Calculated properties

Compound	Symmetry	Case	Method	Remark	Result	measured
Li₇AuN₂	Cmmm, No. 65	-	r2SCAN	-	formation energy from the elements -0.4 eV per atom	-
ScNbOs₂	Fm-3m, No. 225	-	r2SCAN	-	atomic volume 16 Å^3/atom	-
LiMn₂FeO₆	R3, No. 146	-	r2SCAN+U	-	formation energy from the elements -1.9 eV per atom	-
ScNi₃B	Pm-3m, No. 221	-	r2SCAN	-	computed band gap 0.0 eV	-
Tc₂OsC	P-6m2, No. 187	-	anisotropic Eliashberg theory in r2SCAN	-	superconducting transition temperature from anisotropic Eliashberg theory with the r2SCAN functional 0.6 K	-
In₂Te₂Se	Cc, No. 9	-	r2SCAN+rVV10	-	atomic volume 34 Å^3/atom	-
CuGaGeTe4	I-4	-	r2SCAN+rVV10	-	atomic volume 29 Å^3/atom	-
BaSi₂B₂O₈	P321, No. 150	-	r2SCAN	-	atomic volume 12 Å^3/atom	BaSi2B2O8 (Pnma): volume 11.57 Å³/atom (diffraction)
KTaB₂O₆	Pmc2₁, No. 26	-	PBEsol	without LO-TO splitting	maximum zone-center phonon frequency (no LO-TO splitting) 1504 cm^-1	-
Lu₂Ni₂Sn	Immm, No. 71	-	r2SCAN	-	magnetization M 0.0 μB/atom	-
TlSe-type InGaTe₂	-	-	HSE06	-	magnetization M 0.0 μB/atom	-
lithium metagermanate	Cmc2₁, No. 36	-	PBE0	-	magnetization M 0.0 μB/atom	-
cesium bismuthide	Fm-3m, No. 225	temperature: 300	PET-OMAD, anharmonic (SCPH), static frequency at 300 K (on a structure that the potential relaxed and DFT didn't)	-	static frequency of the lowest Γ-point optical phonon at 300 K from SCPH with a machine-learned potential 37 cm^-1	-
IrSbS	Pmn2₁, No. 31	-	r2SCAN	-	magnetization M 0.0 μB/atom	-
RbHgF₃	R-3c, No. 167	-	r2SCAN	-	atomic volume 22 Å^3/atom	RbHgF3 (Pm-3m): volume 17.86 Å³/atom (diffraction)
Rb₂BiS₂F	P-3m1, No. 164	-	r2SCAN+rVV10	-	formation energy from the elements -1.6 eV per atom	-
Sr3ThAuAs3	Pm-3m	-	HSE06	-	Eg (HSE06) 1.16 eV	-
LuMgPd₂	Fm-3m, No. 225	-	r2SCAN	-	r2SCAN electron-phonon resistivity at 300 K in the lowest-resistivity direction 8.77 μΩ-cm; ρ_max/ρ_min over crystal directions in r2SCAN 1; phonon-limited resistivity at 77 K from the Ziman formula (r2SCAN) 1.90 μΩ-cm; phonon-limited (1/ρ)(dρ/dT) at T = 300 K from r2SCAN 0.343 % per K; r2SCAN Drude scattering time τ at 300 K 11.6 fs; unscreened plasma frequency ωp from the r²SCAN functional 6.92 eV	-
LiSrLaSe₃	Imm2, No. 44	-	r2SCAN, of the electrons alone, at long wavelengths	-	birefringence 0.088; refraction index 2.334	-
RbAuH₄	I4/mcm, No. 140	window: 1500 3000	PBEsol	-	highest Γ-point phonon frequency without LO–TO splitting 2138 cm^-1	-
Ca₂ScSbO₆	P2₁/c, No. 14	-	r2SCAN	-	crystal density 4.68 g/cm^3; formation energy ΔEcp relative to the most competing phases -54 meV atom⁻¹; energy of cohesion 5.74 eV per atom	-
BaPb₂S₃	Pmmn, No. 59	-	r2SCAN+rVV10	-	electron density-of-states effective mass 0.84 m₀; minimum directional electron effective mass 0.38 m₀; effective electron mass mn* in the direction of largest mass 1.58 m₀; energy separation to the next conduction band at the CBM 0.07 eV; hole DOS mass 0.97 m₀; minimum eigenvalue of the hole effective-mass tensor 0.35 m₀	-
CsLu(CO₃)₂	R-3m, No. 166	-	HSE06	-	computed minimum direct band gap 5.94 eV; crystal density 4.48 g/cm^3; formation energy ΔEcp relative to the most competing phases -72 meV atom⁻¹	-
ScCu₄Sn	F-43m, No. 216	-	r2SCAN	-	integrated solar absorptance A_sol of an optically flat surface 36 %; plasmonic figure of merit −ε′/ε″ at 555 nm 0.66; reflectance (555 nm) 70 %; light transmittance τv of a layer of thickness 10 nm under daylight illumination 17 %; polarization contrast in reflectance at 555 nm 0 points; plasma frequency anisotropy ωp,mid/ωp,max along the principal axes 1	-
Mg₅InSi	P4/mmm, No. 123	-	r2SCAN	-	electron-phonon resistivity at 300 K along the direction of highest conductivity 14.75 μΩ-cm; ratio of the resistivity along the least conductive direction to that along the most conductive 1.18; phonon-limited resistivity at 77 K from the Ziman formula (r2SCAN) 2.50 μΩ-cm; phonon-limited (1/ρ)(dρ/dT) at T = 300 K from r2SCAN 0.364 % per K; r2SCAN Drude scattering time τ at 300 K 12.6 fs; unscreened plasma frequency ωp from the r²SCAN functional 5.00 eV	-
GaBr₂O₄(ClO₂)	P2₁, No. 4	-	r2SCAN, of the electrons alone, at long wavelengths	-	refraction index 1.772; birefringence 0.139	-
LiCu₃S	P4/nmm, No. 129	-	PBEsol, from the Fermi surface	-	mean intraband plasma frequency 2.84 eV	-
BaPdS₂	Cmcm, No. 63	-	r2SCAN	-	static dielectric constant 23	-
La₂Bi₃Te₃I₉	Cm, No. 8	-	HSE06+D3	-	formation energy from the elements -0.9 eV per atom	-
SrAg2As2	I4/mmm	-	r2SCAN+rVV10	-	crystal density 6.88 g/cm^3; formation energy ΔEcp relative to the most competing phases 43 meV atom⁻¹; energy of cohesion 3.41 eV per atom; DOS at EF 0.37 per eV per atom	-
ScPd₅Al₂	I4/mmm, No. 139	-	anisotropic Eliashberg theory in PBEsol	-	Tc obtained by solving the anisotropic Eliashberg equations 0.0 K	-
NaLiTeO₄	Pmc2₁, No. 26	-	r2SCAN	-	formation energy from the elements -1.6 eV per atom	-